First-principles data

compound & symmetry & system & measured & method & result \\
\hline
CuTl$_{2}$NaS$_{2}$ & P$\bar{4}$m2 & - & - & DFT-r2SCAN & average volume per atom 23.0 Å³/atom \\
Ta$_{2}$SrO$_{6}$ & P$\bar{3}$ & - & - & DFT-PBE & ΔE$_{f}$ -3.01 eV per atom \\
MnNiLa$_{2}$O$_{6}$ & Fm$\bar{3}$m & - & - & r²SCAN+U & D$_{calc}$ 7.05 g/cm3; ΔE vs. competing phases 34 meV per atom \\
SnLiTeI & P4/mmm & gap: HSE06, wavelength: 589, thickness: 500 & - & r²SCAN+rVV10 with independent particles and HSE06's gap, at long wavelengths & index of refraction n(λ → ∞) at the independent-particle level 4.96; Δn(ω→0) in the IPA 1.772 \\
C$_{6}$O$_{2}$N$_{4}$S$_{2}$ & P$\bar{1}$ & - & - & r²SCAN+D4 & calculated smallest valence-to-conduction band separation at the same k-point 2.25 eV \\
K2MgFeF6 & P4/mmm & - & - & r²SCAN+U & calculated smallest valence-to-conduction band separation at the same k-point 3.49 eV \\
GaAgTl$_{2}$F$_{6}$ & R$\bar{3}$ & - & - & DFT-r2SCAN & total magnetic moment per atom 0.00 μB per atom \\
Pa$_{4}$BiTe$_{3}$ & Im$\bar{3}$m & - & - & DFT-r2SCAN & D$_{calc}$ 11.24 g/cm3; E$_{coh}$ 4.98 eV per atom \\
GaNi$_{3}$Sc$_{2}$Si$_{4}$ & Ibam & - & - & DFT-r2SCAN & bulk modulus B 146 GPa \\
ZrPH & P6$_{3}$/mmc & - & - & DFT-PBE & calculated band gap E$_{g}$ 0.00 eV \\
Zn$_{2}$NH$_{2}$P & C2 & - & - & DFT-r2SCAN & total magnetic moment per atom 0.00 μB per atom \\
Fe$_{2}$Na$_{3}$S$_{4}$ & C2/c & - & - & DFT-r2SCAN & maximum magnetic moment on an individual atom 3.38 μ_B; saturation magnetisation μ_0M_s 0.00 T; energy gain of the FM state over the most stable alternative spin configuration -203 meV per magnetic atom \\
Cr3RhN & Pm-3m & - & - & DFT-r2SCAN & maximum magnetic moment on an individual atom 2.32 μ_B; saturation magnetisation μ_0M_s 0.00 T; absolute spin polarisation at the Fermi level 0.0 %; energy gain of the FM state over the most stable alternative spin configuration -324.6 meV per magnetic atom \\
Ti$_{2}$ClF$_{5}$ & Amm2 & - & - & r²SCAN+rVV10 & bulk modulus B 38 GPa \\
Ag2S & Cmcm & - & Ag2S (α): band gap = 1.0 eV (approximate) & r²SCAN+D4 & calculated band gap E$_{g}$ 1.19 eV \\
Ce2Fe9Al8 & R-3m & - & - & DFT-PBE & calculated band gap E$_{g}$ 0.00 eV \\
ScRh2PdB & Pmma & - & - & DFT-r2SCAN & ΔE$_{f}$ -0.79 eV per atom \\
UGeAs & I4/mmm & - & - & DFT-r2SCAN & total magnetic moment per atom 0.00 μB per atom \\
double perovskite barium manganese tungstate & - & - & - & DFT-r2SCAN & energy released on CO$_{2}$ uptake 1.62 eV per molecule; first-step gravimetric CO$_{2}$ capacity 8.4 % \\
NiLuO$_{3}$ & P2$_{1}$/c & - & volume = 10.31 Å³/atom (diffraction) & r²SCAN+U & average volume per atom 10.3 Å³/atom \\
LiNi2Si2 & I4/mmm & - & - & DFT-r2SCAN & D$_{calc}$ 4.48 g/cm3; E$_{coh}$ 4.43 eV per atom; total density of states (TDOS) at E$_{F}$ 0.36 per eV per atom \\
LuK$_{2}$RbBr$_{6}$ & P2$_{1}$ & - & - & r²SCAN+rVV10 & D$_{calc}$ 3.90 g/cm3; E$_{coh}$ 3.66 eV per atom \\
K2ZnF4 & Fd-3m, no. 227 & - & - & DFT-r2SCAN & calculated band gap E$_{g}$ 5.64 eV \\
elpasolite FeKCs$_{2}$F$_{6}$ & - & - & - & r²SCAN+U & D$_{calc}$ 4.26 g/cm3; ΔE vs. competing phases -58 meV per atom \\